Calculated properties

According to r2SCAN+D3, beta-digallium triselenide (Cc) has a lattice parameter a of 6.675 Å, a lattice parameter b of 11.702 Å, a unit-cell edge length c of 6.656 Å and a lattice angle β of 108.74 deg. Experimentally, it has a = 6.66 Å (diffraction structure determination, on the paper's own axes).

At the AM05 level, Cs1 In1 Te2 (C2/c) shows a lattice parameter a of 12.517 Å, a lattice parameter b of 12.518 Å, a unit-cell edge length c of 18.302 Å and a lattice angle β of 99.82 deg.

According to PBEsol, rock-salt RbBr (Fm-3m) has a lattice parameter a of 6.846 Å. As measured, it has a = 6.868 Å (NaCl structure, x-ray diffraction).

According to PBEsol, CrAs (Pnma) has a lattice parameter a of 5.445 Å, a lattice parameter b of 3.538 Å and a unit-cell edge length c of 6.007 Å. As measured, it has a = 3.49 Å (oP8, on the paper's own axes).